Simulation summary

1. Au8 Ge1 (I4/mmm, #139): DFT (PBEsol) volume 17.1 Å³/atom
2. Au1 Co1 Rh1 (P4/nmm, #129): DFT (PBEsol) magnetization M 0.68 μ_B/atom
3. Ge4 Pd3 Sr2 Zn1 (P$\bar{4}$m2, #115), uniaxially strained by +1% along [001]: PET-OMat-S (machine-learned potential) volume 20.5 Å³/atom
4. Cd3 Mg1 Se1 Te3 (P3m1, #156): DFT (PBEsol) v$_t$ (polycrystal) 1.571 km s⁻¹, θ$_D$ from elastic constants 165.0 K
5. Cd3 Fe1 Lu4 (P4/mmm, #123): DFT (LDA) (remark: doubtful: it includes the strain energy of another functional's geometry) formation energy -0.23 eV atom⁻¹
6. Pb3 Te4 Zn1 (R$\bar{3}$m, #166): GFN1-xTB (tight binding) volume 28.7 Å³/atom
7. Mn2PbAl (P4/mmm), on the lattice of Mn2GaAl: DFT (PBEsol) mean nearest-neighbor separation 2.482 angstrom, average nearest-neighbor distance at the 14-coordinate Pb site 2.743 angstrom
8. Bi1 I1 Se1 (P2$_1$/m, #11), -0.5% (100) biaxial strain: r²SCAN+D3(BJ) lattice constant a 6.853 angstrom, unit-cell parameter b 4.204 angstrom, lattice parameter c 7.489 angstrom, theoretical density 6.392 g/cm^3, mean nearest-neighbor separation 2.955 angstrom, minimum distance from I to its nearest neighbors 3.245 angstrom [measured: unstrained Bi1 I1 Se1 (Pnma): density 7.16 g/cm³ (298 K, X-ray)]
9. tetragonal AgInSe$_2$, +0.5% (110) biaxial strain: DFT (PBEsol) calculated VBM–CBM gap 0.00 eV [measured: unstrained AgInSe2 (chalcopyrite, I-42d): band gap 1.2 eV (298 K)]
10. CoNi4Ru2Ge4 (P3m1): hybrid DFT (HSE06) (remark: doubtful: it includes the strain energy of another functional's geometry) formation energy -0.11 eV atom⁻¹
11. perovskite KZnF3 (Pm-3m), +2.4% biaxial strain in the (110) plane: GW (G₀W₀@PBE) calculated VBM–CBM gap 7.35 eV
12. Lu3Co2Zn (P4/mmm): DFT (r2SCAN) DOS within ~0.2 eV of E$_F$ 0.552 states/eV per atom, spin polarisation in the vicinity of the Fermi level 14.87 %, G$_H$ 50.64 GPa, Hill Young's modulus E$_H$ 125.9 GPa, c$_{11}$ 154.7 GPa, c$_{12}$ 43.42 GPa
13. SiSe2 (Ibam), +0.75% uniaxial strain along [100]: HSE06+D3 calculated VBM–CBM gap 2.95 eV [measured: unstrained SiSe2 (phase not stated): band gap 2.4 eV]
14. Ca1 Rh2 (Fd$\bar{3}$m, #227): r²SCAN+rVV10 volume 17.5 Å³/atom
15. Pb4 S1 Se2 Te1 (Imma, #74), Imma ordering, 46% unlike pairs: PET-OMAD-S (machine-learned potential) volume 29.1 Å³/atom
16. Co1 Fe1 Pd6 (P4/mmm, #123), -0.75% (001) biaxial strain: EAM (force field) elastic strain energy 0.887 meV/atom, mean biaxial stress (tension positive) -1.375 GPa
17. Cd1 Mg1 S4 Zn2 (I$\bar{4}$m2, #119): MACE-MPA-0 (machine-learned potential) formation energy -0.71 eV atom⁻¹
18. Zr5CdPb3 (P63/mcm): DFT (PBEsol) DOS within ~0.4 eV of E$_F$ 0.754 states/eV per atom
19. Cd3 Hg3 S2 Te4 (Pm, #6): DFT (PBEsol) formation energy -0.26 eV atom⁻¹
20. Al1 Pd3 (P6$_3$/mmc, #194): DFT (r2SCAN) DOS within ~0.2 eV of E$_F$ 0.723 states/eV per atom
21. Te1 Zn1 (R3m, #160): MS2 volume 28.0 Å³/atom [measured: Te1 Zn1 (F-43m): volume 28.08 Å³/atom (diffraction)]
22. Co1 Ni4 Si3 Y2 (P$\bar{4}$m2, #115), uniaxially strained by +2% along [100]: DFT (r2SCAN) lattice parameter c 9.397 angstrom, theoretical density 6.219 g/cm^3, mean nearest-neighbor separation 2.449 angstrom, minimum distance from Y to its nearest neighbors 3.034 angstrom, longest Y–X distance (X = first-shell neighbor) 3.106 angstrom, mean ε$_{trans}$ -0.520 %
23. Li1 Nb1 Pt2 (P4/mmm, #123): DFT (LDA) formation energy -0.63 eV atom⁻¹
24. Ni1 Si3 Ti1 Zr1 (Amm2, #38): DFT (PBEsol) formation energy -0.58 eV atom⁻¹
25. Ag2 Au6 Mn1 (C2/m, #12), +2.4% (100) biaxial strain: DFT (r2SCAN) magnetization M 0.50 μ_B/atom
26. Ir1 Sn8 (P$\bar{6}$2m, #189): DFT (PBEsol) calculated VBM–CBM gap 0.00 eV
27. Ca1 Co1 La2 O12 Sr1 Te2 (R3, #146): DFT (PBEsol) magnetization M 0.16 μ_B/atom
28. Hf4CO (Cmmm): hybrid DFT (HSE06) (remark: doubtful: it includes the strain energy of another functional's geometry) configurational energy (I41md ordering taken as zero) 5.554 meV/atom
29. C1 Cl3 F3 Si1 (C2/m, #12), uniaxially strained by +1.6% along [100]: r²SCAN+D3(BJ)-ATM calculated VBM–CBM gap 6.88 eV
30. Au2 Ga1 Sn2 (Cmc2$_1$, #36), uniaxially strained by +1.2% along [010]: HSE12s DOS within ~0.2 eV of E$_F$ 0.225 states/eV per atom, elastic strain energy 0.772 meV/atom, uniaxial stress σ (positive in tension) 0.914 GPa
31. Cu2 Ge4 V1 Zr1 (P4mm, #99): PBEsol+DMFT max. long-lived d moment (PM state) 0.240 Bohr magnetons, max. d-shell μ$_{inst}$ 1.916 Bohr magnetons, quasiparticle mass enhancement factor m*/m$_b$ 1.180
32. C5 W3 Zr3 (Cm, #8), +1% (001) biaxial strain: DFT (PBEsol) DOS within ~0.4 eV of E$_F$ 0.372 states/eV per atom, elastic strain energy 3.174 meV/atom, mean biaxial stress (tension positive) 4.503 GPa